Compound, Space group, Theory, Volume per atom [Å³/atom], experimental value
Ba3In3Ga8, Immm, r²SCAN, 24.8, -
trigonal FeH₆NaPr, P3m1, r²SCAN, 9.3, -
HfNi9Ga2, P4/mmm, r²SCAN, 11.6, -
Ba2Mn2O5, Imma, r²SCAN+U, 14.8, -
Mn2AuI8, C2/m, r²SCAN+U+rVV10, 38.7, -
orthorhombic Ba₂S₄Sn, Pna2₁, r²SCAN+rVV10, 29.7, volume = 29.54 Å³/atom (diffraction)
rhombohedral AlGa₂MgPt₄, R3̄m, r²SCAN, 15.1, -
monoclinic GeLi₂MnSe₄, Pc, r²SCAN, 24.2, -
Au8Sn3, C2/m, r²SCAN, 20.2, -
triclinic BaO₂₀Ti₁₀, P1̄, r²SCAN+U, 12.4, -
tetragonal Ba₅GaSi₂, I4/mcm, r²SCAN, 39.3, -
Rb2CeUS4, P2/m, r²SCAN+rVV10, 29.1, -